Calculated properties

crystal & space group & case & method & remark & result & lab value \\
\hline
MgCd$_{4}$S$_{4}$Te & I$\bar{4}$m2, no. 119 & - & PET-OMat-S+D3(BJ) (machine-learned potential) & - & volume 26.3 Å³ per atom & - \\
CsCNO & Pnma & - & SCAN & doubtful: it includes the strain energy of another functional's geometry & heat of formation -1.10 eV atom⁻¹ & - \\
Hf$_{2}$Ti$_{2}$NbC$_{4}$N & Imm2, no. 44 & - & r2SCAN & - & volume 11.2 Å³ per atom & - \\
In3Al3As2PBi3 & Cm & - & PBE & - & heat of formation -0.12 eV atom⁻¹ & - \\
Ta$_{4}$As$_{3}$P & C2, no. 5 & - & PBEsol & doubtful & calculated ε(lowest unoccupied) − ε(highest occupied) 0.151 eV & - \\
(100)-oriented Sr$_{2}$Ca$_{2}$SiGe surface & Pmn2$_{1}$, no. 31 & 9.8 Å film & PW91 & - & ionisation energy 2.88 eV & - \\
ThSc$_{3}$As$_{4}$ & Pm$\bar{3}$m, no. 221 & - & r2SCAN & - & a-axis length 5.680 Å & - \\
Pb2SSe & P3m1 & - & HSE06 & - & calculated direct band gap 0.427 eV & PbS0.5Se0.5 (alloy, Fm-3m): band gap 0.33 eV (300 K) \\
(010)-oriented CuTe$_{2}$Br surface & P2$_{1}$/c, no. 14 & 12.0 Å film & BLYP+D3(BJ) & - & ionisation energy 5.19 eV & - \\
1H-CaAlSi & - & tin-for-silicon substitution, 1 in 8 & PBEsol & - & near-Fermi-level density of states (DOS, window half-width ≈ 0.4 eV) 0.360 states/eV per atom & - \\
SnGe$_{7}$Se$_{5}$S$_{3}$ & Pm, no. 6 & - & HSE06@PBE & - & calculated band-gap energy 1.25 eV & - \\
CuAlTe2 & R-3m & neutral H interstitial, 28-atom cell, from the pure elements & PET-OMat-S (machine-learned potential) & - & energy of formation 0.80 eV & - \\